First-principles data

| crystal | symmetry | case | functional | remark | result | expt. |
|---|---|---|---|---|---|---|
| MgGaAlO₄ (magnesium gallium aluminum oxide) | No. 74 | - | HSE | - | volume 10 Å³ per atom | - |
| zincblende gallium antimonide | - | ε_biax = +1.2% in the (111) plane | r2SCAN+rVV10 | - | volume 29 Å³ per atom | - |
| SnAuAgIn | I-4m2 | - | AM05 | - | density of states within about 0.2 eV of the Fermi level 0.366 states/eV per atom | - |
| LuTi₂InC (lutetium titanium indium carbide) | No. 123 | lattice fixed to that of ScTi₂InC | SOGGA | without LO-TO splitting | highest zone-center phonon 708 cm⁻¹ | - |
| GaAlBSb₃ | No. 44 | - | MACE-MPA-0 (machine-learned potential) | - | highest zone-centre vibration of the computed cell 397.4 cm⁻¹ | - |
| Mg2Cd3Se5 | I-4m2 | - | r²SCAN | - | volume 28 Å³ per atom | - |
| RbYS₂ (rubidium yttrium sulfide) | No. 166 | at a pressure of 2 GPa | GGA-PBEsol | - | volume 25 Å³ per atom | RbYS2 (R-3m) at ambient pressure: volume 26.95 Å³/atom (302 K, diffraction) |
| intermetallic Ti₅Ru₄Al | No. 123 | - | r2SCAN+SOC | - | volume 15 Å³ per atom | - |
| Cr₂SiMoC₄ | No. 156 | - | HSE | - | magnetic moment 0.7 μB per atom | - |
| Pd2PtAl3 | P4/mmm | - | PET-OMat-S (machine-learned potential) | - | lowest optical phonon at the zone centre (negative if imaginary) 64.11 cm⁻¹ | - |
| CrB-type zirconium monosilicide | - | - | GGA-PBEsol | - | density of states within about 0.2 eV of the Fermi level 0.278 states/eV per atom | - |
| intermetallic PdNi₂Al | No. 123 | -1.5% [001] uniaxial strain, lateral dimensions fixed | rSCAN | - | density of states within about 0.2 eV of the Fermi level 0.632 states/eV per atom; mean Fermi velocity 3.245 10⁵ m/s; spin polarisation near the Fermi level -65.12 %; largest spin moment on one atom 0.405 μB | - |
| CsRbGaInO₄ | No. 10 | - | HSE | - | calculated band gap 3.6 eV | - |
| ZnSiN2 | I-42d | +1.2% biaxial strain in the (001) plane | BEEF-vdW | - | calculated smallest direct gap 3.257 eV | - |
| intermetallic HfZrAg | No. 107 | - | optPBE-vdW | - | density of states within about 0.2 eV of the Fermi level 0.532 states/eV per atom; mean Fermi velocity 4.279 10⁵ m/s | - |
| intermetallic ScFePt₂ | No. 12 | - | GGA-PBEsol | - | magnetic moment 0.7 μB per atom | - |
| Sr5CaAs4P2 | Amm2 | - | TM | doubtful: the gap is so narrow that the bands may be inverted | electron effective mass 0.21 electron masses | - |
| intermetallic Mo₃Ru₂Cu | No. 123 | - | GGA-PBEsol | - | formation energy 0.1 eV per atom | - |
| Ba₄SbBiO | No. 107 | - | SevenNet-0 (machine-learned potential) | - | volume 38 Å³ per atom | - |
| Cu₂InGaTe₄ (copper indium gallium telluride) | No. 121 | ε_biax = +1% in the (001) plane | r2SCAN0 | - | calculated band gap 1.5 eV | Cu2InGaTe4 (alloy, I-42d): band gap 1.27 eV (film, optical absorption) |
| intermetallic Ta₂WAl | No. 225 | - | rev-vdW-DF2 | - | formation energy 0.0 eV per atom | - |
| SnSi₆C | No. 156 | at a pressure of 10 GPa | LDA | - | volume 17 Å³ per atom | - |
| Hf₂TeSeS₈ | No. 2 | - | rVV10 | - | bulk modulus 37 GPa | - |
| antifluorite potassium telluride | - | - | SCAN | - | volume 45 Å³ per atom | volume 45.15 Å³/atom (diffraction) |
| La₂PtZnSi₂ (lanthanum platinum zinc silicide) | No. 187 | - | MS2 | - | density of states within about 0.2 eV of the Fermi level 0.779 states/eV per atom | - |
| MgZnO2 | P3m1 | +4.5% uniaxial strain along [0001] | MACE-MPA-0 (machine-learned potential) | - | energy relative to the unstrained cell 10.04 meV/atom; uniaxial stress, positive in tension 6.143 GPa | - |
| Zr2SnS3Se3 | P3m1 | - | HSE06+D3(BJ) | doubtful: it includes the strain energy of another functional's geometry | formation energy -1.3 eV per atom | - |
| intermetallic Pd₄Ag₃ | No. 139 | - | PET-OMat-S (machine-learned potential) | - | formation energy 0.0 eV per atom | - |
| intermetallic TiCoNi | No. 74 | - | r²SCAN | doubtful | magnetic moment 0.2 μB per atom | - |
| Ge3S4Se2 | C2/m | - | r2SCAN+rVV10 | - | calculated smallest direct gap 0.409 eV | - |
| intermetallic MnPd₅ | No. 123 | - | GGA-PBEsol | not the ground state | elastic constant C13 167.2 GPa; elastic constant C33 229.3 GPa; elastic constant C44 88.92 GPa; largest spin moment on one atom 3.771 μB; Poisson's ratio (Hill average) 0.356; longitudinal speed of sound in a polycrystal 4.839 km/s | - |
| HfPd₂P₂ (hafnium palladium phosphide) | No. 164 | - | GGA-PBEsol | - | volume 16 Å³ per atom | - |